crystal & symmetry & experiment & method & result \\
\hline
LuNi5 & P6/mmm & - & PBEsol & heat of formation -0.32 eV/atom \\
Mo & Im-3m & C44 = 110 GPa (bcc, single crystal, 298 K), Poisson's ratio = 0.32 (bcc, 298 K), longitudinal speed of sound = 6475 m/s (293 K), transverse speed of sound = 3510 m/s, Debye temperature = 474 K (from the elastic constants, on a single crystal) & r2SCAN & elastic stiffness constant C$_{44}$ 107.0 GPa; isotropic Poisson ratio (VRH) 0.299; speed of sound (longitudinal, polycrystalline) 6.622 km s⁻¹; polycrystalline shear wave velocity 3.547 km s⁻¹; Debye temperature derived from elastic moduli 471.2 K \\